Simulation summary

Formula, Space group, System, Theory, Remark, Highest Γ-point phonon frequency [cm^-1], experiment
HfK2F4BrCl, Cm, at 1.5 gigapascals, r2SCAN, without LO-TO splitting, 581, -
HgCrF6, R-3, -, PBEsol, without LO-TO splitting, 585, -
titanium diselenide, P6_3mc, -, HSE06+D3(BJ), without LO-TO splitting, 352, -
GaAl3N3As, Cm, at 6 GPa, r2SCAN, without LO-TO splitting, 674, -
Al2Ga3P2Sb3, R3m, -, HISS, without LO-TO splitting, 406, -
TlKGeCl6, F-43m, at the lattice parameters of CsKGeCl6, PET-OMat-S (machine-learned potential), without LO-TO splitting, 285, -
BiTa2Cs3O9, P-3m1, -, MACE-MPA-0 (machine-learned potential), without LO-TO splitting, 666, -
zinc-blende cadmium selenide, F-43m, under uniaxial strain of +1.5% in the [110] direction, PBEsol, without LO-TO splitting, 166, "unstrained CdSe (zincblende, F-43m): zone-centre TO phonon = 169 cm⁻¹ (300 K)"
Ni2TaTi3, Fmm2, -, EAM (force field), without LO-TO splitting, 332, -
GaHg2Y3, P4/mmm, at the lattice parameters of Y3Au2Ga, r2SCAN, without LO-TO splitting, 171, -
GaBP2, P-4m2, -, HSE06, without LO-TO splitting, 701, -
wurtzite InSb, P63mc, -4.5% biaxial strain in the (0001) plane, PBEsol, without LO-TO splitting, 189, "unstrained InSb (zinc blende, F-43m): highest zone-centre phonon = 180 cm⁻¹ (Raman spectroscopy)"
AlGa3P2As2, Pmm2, -, r²SCAN+D3(BJ), without LO-TO splitting, 434, -
NiCo, R-3m, -, PBEsol, without LO-TO splitting, 297, -
CdPd7, Fm-3m, "[110] axis strained by +2.4%, remaining dimensions unchanged", r2SCAN, without LO-TO splitting, 209, -
γ′-tetracobalt nitride, -, -1.5% (111) biaxial strain, PBEsol, without LO-TO splitting, 673, -
AlGa3PAs3, R3m, +1.2% (11-20) biaxial strain, PET-OMAD-S (machine-learned potential), without LO-TO splitting, 361, -
TaPd2Ni, P4/mmm, -, PBEsol, without LO-TO splitting, 225, -
SnCd4Se3Te2, R3m, -, PET-OMAD-S (machine-learned potential), without LO-TO splitting, 152, -
BiTiLaO6, P312, -, PBEsol, without LO-TO splitting, 630, -
AlCdRbBr6, P312, -, r2SCAN, without LO-TO splitting, 295, -
ZnCd2MgSe4, R3m, -, HSE03, without LO-TO splitting, 303, -
L10 PtV, -, "[001] axis strained by +2%, remaining dimensions unchanged", PBEsol, without LO-TO splitting, 212, -
aluminum antimonide, F-43m, "[110] axis strained by +2%, remaining dimensions unchanged", PBEsol, without LO-TO splitting, 307, unstrained AlSb (F-43m): highest zone-centre phonon = 319 cm⁻¹ (infrared reststrahlen reflectivity)
rhombohedral bismuth triselenide, -, under uniaxial strain of +1.2% in the [11-20] direction, rVV10, without LO-TO splitting, 168, unstrained Bi2Se3 (R-3m): highest zone-centre phonon = 172.5 cm⁻¹ (Raman)
NiRu2Y3, P4/mmm, -, HSE06, without LO-TO splitting, 222, -
GaAl2N3, Imm2, -, r2SCAN, without LO-TO splitting, 729, -
GaKS3, Cmc2_1, -, r2SCAN, without LO-TO splitting, 466, -
AuPdAgZr, Pmmm, -, MACE-MPA-0 (machine-learned potential), without LO-TO splitting, 152, -
YIn2Sc3N6, Amm2, -, SevenNet-l3i5 (machine-learned potential), without LO-TO splitting, 562, -
wurtzite aluminum nitride, P6_3mc, under uniaxial strain of +0.5% in the [0001] direction, PBEsol, without LO-TO splitting, 709, "AlN (F-43m): highest zone-centre phonon = 646 cm⁻¹ (film, infrared spectroscopic ellipsometry)"
Ru2ZnMo3V6, Immm, -, r2SCAN, without LO-TO splitting, 316, -